{"compound": "CrN", "space_group": "P6_3mc, No. 186", "system": "NSP calculation", "method": "PBE", "crystallographic density Dx [g cm⁻³]": 6.72, "cohesive energy Ec [eV per atom]": 5.21, "DOS(EF) [per eV per atom]": 0.59, "experiment": "CrN (fcc, Fm-3m): density = 6.12 g/cm³; CrN (rock-salt, Fm-3m): cohesive energy = 5.15 eV per atom"}
{"compound": "Fe8Co3Rh5", "space_group": "Pm-3m, No. 221", "method": "r²SCAN", "enthalpy of formation [eV per atom]": -0.2}
{"compound": "Zn4Si2O7(OH)2·H2O", "space_group": "Imm2, No. 44", "method": "r2SCAN+rVV10", "crystallographic density Dx [g cm⁻³]": 3.52, "energy above the convex hull of competing phases [meV atom⁻¹]": 17, "cohesive energy Ec [eV per atom]": 4.62, "experiment": "density = 3.482 g/cm³ (hemimorphite, 298 K, X-ray diffraction)"}
{"compound": "RbCuCl4", "space_group": "C2/c, No. 15", "method": "HSE06", "theoretical VBM–CBM gap [eV]": 1.9}
{"compound": "UIrSi", "space_group": "Pnma, No. 62", "method": "r²SCAN", "largest local moment [μB]": 2.21, "net magnetization [T]": 0.00, "absolute spin polarisation at the Fermi level [%]": 0.0, "energy advantage of parallel spin alignment over the best alternative arrangement [meV per magnetic atom]": -28}
{"compound": "NiMnTeO6", "space_group": "P312, No. 149", "method": "r2SCAN+U", "theoretical VBM–CBM gap [eV]": 0.0}
{"compound": "ScCuSb", "space_group": "P6_3mc, No. 186", "method": "PBE", "enthalpy of formation [eV per atom]": -0.5}
{"compound": "SrSiN2", "space_group": "I-42d, No. 122", "method": "r²SCAN", "crystallographic density Dx [g cm⁻³]": 4.54, "energy above the convex hull of competing phases [meV atom⁻¹]": 58, "cohesive energy Ec [eV per atom]": 5.34}
{"compound": "CdP8Te", "space_group": "P2, No. 3", "method": "r2SCAN+rVV10", "enthalpy of formation [eV per atom]": -0.1}
{"compound": "Yb3Ga4Al5", "space_group": "P4/mmm, No. 123", "system": "compare: mixture", "method": "LDA", "V0 (LDA) [Å^3/atom]": 17.39, "energy of formation ΔEf (DFT-LDA) [eV per atom]": -0.466}
{"compound": "KSbSe2", "space_group": "C2/c, No. 15", "method": "PBE", "theoretical smallest direct band-gap energy Eg,dir [eV]": 1.44}
{"compound": "PbHgO2", "space_group": "C2/c, No. 15", "system": "NSP calculation", "method": "r²SCAN", "theoretical VBM–CBM gap [eV]": 1.9}
{"compound": "LiTiFeH6", "space_group": "F-43m, No. 216", "method": "r²SCAN", "total magnetic moment per atom [μ_B/atom]": 0.1}
{"compound": "alpha-B2O3", "method": "HSE06", "cell volume per atom [Å^3/atom]": 10, "experiment": "volume = 9.05 Å³/atom (diffraction)"}
{"compound": "Sr2ZnOsO6", "space_group": "I4/m", "method": "r²SCAN", "largest local moment [μB]": 0.90, "net magnetization [T]": 0.19, "absolute spin polarisation at the Fermi level [%]": 100, "energy advantage of parallel spin alignment over the best alternative arrangement [meV per magnetic atom]": 24}
{"compound": "Ba2Bi2Te", "space_group": "Fmmm, No. 69", "method": "PBE", "theoretical VBM–CBM gap [eV]": 0.0}
{"compound": "CsCoMnO4", "space_group": "R3, No. 146", "method": "r2SCAN+U", "cell volume per atom [Å^3/atom]": 19}
{"compound": "Tl3PS3", "space_group": "R3m, No. 160", "method": "HSE06", "theoretical VBM–CBM gap [eV]": 1.2}
{"compound": "K3BeH5", "space_group": "Pnma, No. 62", "method": "r2SCAN+rVV10", "theoretical smallest direct band-gap energy Eg,dir [eV]": 4.34}
{"compound": "SiNHCl7", "space_group": "P1, No. 1", "method": "r2SCAN+rVV10", "cell volume per atom [Å^3/atom]": 24}
{"compound": "GdNiSi", "space_group": "P-6m2", "method": "r²SCAN", "enthalpy of formation [eV per atom]": -0.8}
{"compound": "La3Pb", "space_group": "Pm-3m, No. 221", "method": "r²SCAN", "crystallographic density Dx [g cm⁻³]": 7.88, "energy above the convex hull of competing phases [meV atom⁻¹]": 9, "cohesive energy Ec [eV per atom]": 4.14, "DOS(EF) [per eV per atom]": 1.10}
{"compound": "TeSe2", "space_group": "P21212", "method": "r2SCAN+D3", "crystallographic density Dx [g cm⁻³]": 5.25, "energy above the convex hull of competing phases [meV atom⁻¹]": 15}
{"compound": "TlAg3O3", "space_group": "C2/c, No. 15", "method": "r²SCAN", "crystallographic density Dx [g cm⁻³]": 8.82, "energy above the convex hull of competing phases [meV atom⁻¹]": 24, "cohesive energy Ec [eV per atom]": 3.10, "DOS(EF) [per eV per atom]": 0.13}
{"compound": "ScFe2Ge2", "space_group": "Pbcm, No. 57", "method": "PBE", "total magnetic moment per atom [μ_B/atom]": 0.0}
{"compound": "Nd2MgO2Se2", "space_group": "P4_2/nmc, No. 137", "method": "PBE", "cell volume per atom [Å^3/atom]": 21}
{"compound": "NiP", "space_group": "P2_1/c, No. 14", "method": "PBE", "total magnetic moment per atom [μ_B/atom]": 0.0}
{"compound": "γ-PdCl2", "method": "optB86b-vdW", "enthalpy of formation [eV per atom]": -0.6, "experiment": "PdCl2 (phase not stated): formation enthalpy = -171.5 kJ/mol (298 K)"}
{"compound": "CrHfF6", "space_group": "I4/mmm, No. 139", "method": "r2SCAN+rVV10", "crystallographic density Dx [g cm⁻³]": 4.19, "energy above the convex hull of competing phases [meV atom⁻¹]": 94, "cohesive energy Ec [eV per atom]": 5.49}
{"compound": "TaNSe", "space_group": "R-3m", "method": "r2SCAN+rVV10", "cell volume per atom [Å^3/atom]": 17}
{"compound": "RbBa2I5", "space_group": "Cmcm", "method": "PBE", "theoretical smallest direct band-gap energy Eg,dir [eV]": 3.99}
{"compound": "SrRhF6", "space_group": "R-3, No. 148", "method": "r²SCAN", "remark": "the magnetic order is undecided", "largest local moment [μB]": 0.59, "net magnetization [T]": 0.09, "energy advantage of parallel spin alignment over the best alternative arrangement [meV per magnetic atom]": 0.2}